Calculated properties

Formula	Space group	Case	Method	Remark	Calculated band gap [eV]	observed
Ba3Bi2RuO9	P-3c1	-	HSE06	-	0.00	-
TiBe2	P6/mmm	-	r2SCAN+rVV10	-	0.00	TiBe2 (Fd-3m): band gap 0 eV (a metal, no gap)
AgAuTeS3	P2_1/c, #14	-	r2SCANh	-	1.73	-
Ca4LaO(BO3)3 (lanthanum calcium oxoborate)	Cm, #8	-	G0W0 with spin-orbit coupling	-	7.19	-
BaGe7N10	Pc, #7	-	HSE06	-	3.85	-
PbHg8Zn7O16	C2/m, #12	no spin	r2SCANh	-	1.69	-
Th4Ge3N2	C2/m	-	r2SCAN	-	0.00	-
TiGeO4	F-43m, #216	-	r2SCAN	-	4.87	-
BaCaPrBiO6	P-1, #2	-	HSE06	4f levels left out	3.45	-
Sr6TaO8	Fm-3m, #225	-	r2SCAN	-	0.00	-
Y2RhGa	P2_1/m, #11	-	r2SCAN+rVV10	-	0.00	-
FeSi35C36	P3m1, #156	-	HSE06	-	0.00	-
Dy2CdTe4	Fd-3m, #227	-	r2SCAN	4f levels left out	0.33	-
Ag3BiTe4	P2/m	-	HSE06	-	0.00	-
CaAg2Se2	P-3m1, #164	-	HSE06	-	1.49	-
Cu2GeTeS2	Cc, #9	-	r2SCAN	-	0.07	-
ordered Mg0.25Cd0.75S	P-43m, #215	-	HSE06	-	2.67	-
FeSbS	P21/c	-	HSE06	-	1.34	-
RbZnP	P6_3/mmc, #194	-	HSE06	-	1.42	-
matlockite-type barium bromide fluoride	-	-	HSE06	-	6.06	optical gap 7.6 eV (excitation spectrum threshold)
α-NbO2	I41/a	-	evGW0	-	1.37	band gap 0.88 eV
InVO4 (indium orthovanadate)	I4_1/amd, #141	-	an optimally tuned hybrid with spin-orbit coupling	-	4.56	-
ordered MgTe0.75S0.25	Pmm2, #25	-	HSE06+D3	-	2.69	-
NaErP2S6	P-1, #2	-	HSE06	4f levels left out	3.58	-
Lu2TiO5	Cmcm, #63	-	DD-r2SCANH with spin-orbit coupling	-	5.73	-
beta-thallium(I) tellurite	-	-	DD-r2SCANH with spin-orbit coupling	-	3.56	-
Bi4Sb2Se3	P-3m1, #164	-	rev-vdW-DF2	-	0.34	-
Zn3Al2Se6	C2	-	HSE06	-	2.87	-
Bi2Se3 (dibismuth triselenide)	Pnma, #62	-	HSE06+D3	-	1.42	Bi2Se3 (rhombohedral, R-3m): band gap 0.3 eV (single crystal)
ordered LaTe0.25S0.75	P6_3/mmc, #194	-	r2SCAN	-	0.00	-
Sr5Mo2N7	P-1, #2	-	r2SCAN	-	1.42	-
Ba2CdS3	Pnma	-	HSE06	-	3.16	-